According to r2SCAN+rVV10, orthorhombic palladium ditelluride (PdTe₂) [Pnnm] has a unscreened plasma energy of free electrons of 4.20 eV, a least unscreened plasma energy over polarisations of 3.68 eV, a lowest plasmon of 16.98 eV, a plasmonic quality −ε1/ε2 at 633 nm of 0.44, a sunlight absorbed by an opaque piece of 39 % and a daylight through a 10 nm film of 36 %. Experimentally, PdTe2 (P-3m1) has a plasma energy of 4.5 eV (in the basal plane, 10 K, infrared reflectivity).

At the DFT (r2SCAN) level, orthorhombic Sn₇Y₃ [Cmmm] shows a mean Bader basin volume (Y) of 17.2 Å³ and a mean Bader basin volume (Sn) of 30.0 Å³.

According to r2SCAN+rVV10, 3R-WSe2 [R3m] has a bulk over shear modulus of 1.42, a longitudinal sound speed of 3.30 km/s, a transverse sound speed of 1.99 km/s, a mean sound speed of 2.20 km/s, a Debye temperature of 239 K and a minimum lattice thermal conductivity of 0.54 W/(m K). Measurements on WSe2 (P63/mmc) find a Debye temperature of 235 K (polycrystal, calorimetric, relaxation calorimetry).

At the r2SCAN+rVV10 level, rhombohedral zirconium monobromide (ZrBr) [R-3m] shows an electrons per atom (filled shells, Zr 4d) of 2.9, a band centre from the Fermi level (filled shells, Zr 4d) of -2.41 eV, an electrons per atom (filled shells, Br 4p) of 5.3 and a band centre from the Fermi level (filled shells, Br 4p) of -5.75 eV.